With DFT (PBEsol), we obtain for Sr2AgGa in Amm2 a computed bandgap of 0.00 eV. With r2SCAN meta-GGA, we obtain for Ag4Li2InGa in P4/mmm a softest optical mode frequency at q = 0 (negative if unstable) of 46.71 cm^-1. Calculations on Ca2SeH2 in I4/mmm with PET-OMAD-S (machine-learned potential) yield a softest optical mode frequency at q = 0 (negative if unstable) of 98.28 cm^-1. Calculations on Co3PdMn4 in Im-3m (on the lattice of Co3NiMn4) with r2SCAN meta-GGA (remark: without LO-TO splitting) yield a highest Γ-point phonon frequency of 354 cm^-1. Calculations on Bi2Sb4O8Se in P-1 with HSE06 hybrid DFT yield a computed bandgap of 2.70 eV. Calculations on zinc-blende SiGe in F-43m (+3.6% uniaxial strain along [001], other dimensions held) with Tersoff (force field) (remark: without LO-TO splitting) yield a highest Γ-point phonon frequency of 431 cm^-1. When Si0.5Ge0.5 (diamond-type random alloy, Fd-3m) is measured, the highest zone-centre phonon is 490 cm⁻¹ (film, 300 K, Raman scattering). Calculations on VN2S6 in R3 ((0001) plane strained biaxially by +0.75%) with PBEsol+DMFT yield a highest long-lived on-site d-electron moment in the paramagnetic (PM) phase of 0.160 μ_B, a largest instantaneous d-shell magnetic moment of 1.784 μ_B and a QP mass enhancement of 1.063. Calculations on AlBN2 in Pmc21 with DFT (PBEsol) yield a computed direct gap E_g,dir of 4.539 eV. Calculations on HfAuAgZn in F-43m (on the lattice of HfAuCuZn) with HSE06 hybrid DFT yield a density of states within about 0.2 eV of the Fermi energy of 0.253 states/eV per atom and a ⟨v_F⟩ of 7.741 10⁵ m/s. With PET-OMAD-S (machine-learned potential), we obtain for MgPtCuTl in F-43m a mean atomic volume of 16.6 A^3/atom. With rVV10, we obtain for HfSeTe in P3m1 (remark: without LO-TO splitting) a highest Γ-point phonon frequency of 192 cm^-1. With PET-OMat-S (machine-learned potential), we obtain for In2GaP3 in R3 a softest optical mode frequency at q = 0 (negative if unstable) of 57.02 cm^-1. With HSE06 hybrid DFT, we obtain for Sr2SeF2 in I4/mmm a computed direct gap E_g,dir of 4.202 eV. Calculations on CaCrO4 in I41/amd with PET-MAD-S 1.6 (machine-learned potential) yield a lattice thermal conductivity (κ_xx + κ_yy + κ_zz)/3 at 300 K of 5.120 W/mK, an in-plane (⊥ c) lattice thermal conductivity at 300 K of 4.306 W/mK, a lattice thermal conductivity in the c direction at 300 K of 6.747 W/mK and an average lattice thermal conductivity of the isotopically pure crystal at 300 K of 5.141 W/mK. Calculations on K2Li4LaAcAs4 in C2/m (+1% biaxial strain in the (001) plane) with PET-OMat-S+D3(BJ) (machine-learned potential) yield a mean atomic volume of 24.0 A^3/atom. With DFT (PBEsol), we obtain for Ti3Mo2Pt in P4/mmm (at 4 GPa) a mean atomic volume of 15.0 A^3/atom.